Calculated properties

| formula | symmetry | case | observed | method | remark | result |
|---|---|---|---|---|---|---|
| Cs2HgGeSe4 | I-4 | - | - | SOGGA11 | doubtful: it relaxed to a cell whose proportions differ from the given one's by over 8% | theoretical Eg (direct) 1.335 eV |
| TaLaN2O | Ima2 | - | TaLaN2O (alloy, Imma): band gap 2.0 eV (optical measurement) | DFT-PBEsol | - | theoretical Eg (direct) 1.341 eV |
| Zn2BeSeTe2 | P63mc | - | - | PBE0 | - | theoretical Eg (direct) 2.451 eV |
| K4H2ClBr | P2/m | under 8 GPa | - | evGW0@r2SCAN | - | theoretical Eg (direct) 7.670 eV |
| B4P2AsSb | P3m1 | - | - | DFT-HSE06 | - | theoretical Eg (direct) 1.823 eV |
| CdMgSi2P4 | I-4 | - | - | HISS | - | theoretical Eg (direct) 2.390 eV |
| Cd2YAsO6 | R3 | lattice fixed to that of YCd2SbO6 | - | DD-r2SCANH | - | theoretical Eg (direct) 3.849 eV |
| tetradymite-type Bi2Se2Te | - | under 3 GPa | Bi2Se2Te (alloy, R-3m) at ambient pressure: band gap 0.25 eV (ARPES at 10-80 K) | BLYP+D3(BJ) | - | theoretical Eg (direct) 0.530 eV |
| GeTiO4 | C2221 | - | - | DFT-HSE06 | - | theoretical Eg (direct) 6.298 eV |
| CrVO4-type AlPO4 | - | - | - | DFT-HSE06 | - | theoretical Eg (direct) 7.411 eV |
| CdSnO3 | P21/m | -2.25% uniaxial strain along [010], other dimensions held | unstrained CdSnO3 (Pnma): optical gap 3.0 eV (at an unstated temperature) | DFT-PBEsol | - | theoretical Eg (direct) 0.872 eV |
| Al2Se5 | C2/m | -1% [010] uniaxial strain | - | r2SCAN+rVV10 | - | theoretical Eg (direct) 1.810 eV |
| Rh2O3(II)-type Ga2O3 | - | - | Ga2O3 (β, monoclinic, C2/m): smallest direct gap 4.76 eV | GW (G₀W₀@r2SCAN) | - | theoretical Eg (direct) 4.832 eV |
| AuTlI2 | C2/m | -1% [001] uniaxial strain | - | DFT-HSE06 | - | theoretical Eg (direct) 2.979 eV |
| CuMgKS2 | P2/c | under 1.5 GPa | - | vdW-DF2 | - | theoretical Eg (direct) 2.659 eV |
| GaScN2 | R-3m | lattice fixed to that of ScInN2 | - | DFT (LDA) | - | theoretical Eg (direct) 1.139 eV |
| Tl2RbKO2 | Cm | - | - | DD-RSH-CAM | - | theoretical Eg (direct) 3.208 eV |
| NaLiCdTiO4 | I-4 | -3% biaxial strain in the (001) plane | - | DFT-HSE06 | - | theoretical Eg (direct) 5.213 eV |
| rhombohedral TaBiBa2O6 | - | - | TaBiBa2O6 (R-3): band gap 3.2 eV (film, 40 nm, optical absorption) | TASK | - | theoretical Eg (direct) 3.479 eV |
| Sr4OSe3 | Pmmm | - | - | DFT-r2SCAN | - | theoretical Eg (direct) 2.290 eV |
| LuSc2In2N5 | Imm2 | - | - | HISS+SOC | - | theoretical Eg (direct) 2.969 eV |
| InBN2 | P-4m2 | - | - | DFT-PBEsol | - | theoretical Eg (direct) 0.772 eV |
| TaBa2RbO5 | Immm | biaxially strained by -0.8% in the (010) plane | - | GW (G₀W₀@HSE06) | - | theoretical Eg (direct) 5.214 eV |
| In5Al2P4As3 | R3m | +2.4% biaxial strain in the (0001) plane | - | DFT-HSE06 | - | theoretical Eg (direct) 1.173 eV; E_strained − E_unstrained 12.84 meV atom⁻¹; average in-plane stress (tensile positive) 3.281 GPa |